Comparing methods with experiment: highest zone-center phonon (calculated without LO-TO splitting)

FeGa3 (P42/mnm)
- calculated, MACE-MPA-0 (machine-learned potential): 320.8 cm⁻¹
- calculated, r²SCAN: 345.8 cm⁻¹
- calculated, GGA-PBEsol: 345.5 cm⁻¹
- lab: 332.5 cm⁻¹ (tetragonal, single crystal, 300 K, infrared reflectance)
- lab: 332 cm⁻¹ (at 300 K, by infrared reflectance, on a single crystal)
- lab: 331.8 cm⁻¹ (tetragonal, single crystal, 100 K, polarised micro-Raman)

double perovskite Ba2MgUO6
- calculated, r²SCAN: 751.3 cm⁻¹
- calculated, GGA-PBEsol: 748.2 cm⁻¹
- lab: 753 cm⁻¹ (powder, Raman)

ZnCr2O4 (Fd-3m)
- calculated, revPBE+D3: 665 cm⁻¹
- calculated, r²SCAN: 687 cm⁻¹
- calculated, GGA-PBE: 645 cm⁻¹
- calculated, PBE0: 701 cm⁻¹
- calculated, rev-vdW-DF2: 657 cm⁻¹
- calculated, optB88-vdW: 657 cm⁻¹
- calculated, LDA: 692 cm⁻¹
- calculated, r2SCAN+D4: 692 cm⁻¹
- lab: 688 cm⁻¹ (cubic spinel, single crystal, 300 K, Raman scattering)
- lab: 684 cm⁻¹ (cubic normal spinel, powder, 300 K, Raman)

α-Sr2VO4 (I4/mmm)
- calculated, r2SCAN+U: 594 cm⁻¹
- calculated, r²SCAN: 568.1 cm⁻¹
- calculated, GGA-PBEsol: 577.2 cm⁻¹
- calculated, PET-OMat-S (machine-learned potential): 581.1 cm⁻¹
- calculated, MACE-MPA-0 (machine-learned potential): 455.3 cm⁻¹
- calculated, SevenNet-l3i5 (machine-learned potential): 554 cm⁻¹
- calculated, PBEsol+U: 587 cm⁻¹
- lab: 612 cm⁻¹ (tetragonal K2NiF4-type, ceramic, 13 K, infrared reflectivity)
- lab: 605 cm⁻¹ (polycrystal, 280 K, Lorentz fit to infrared reflectivity)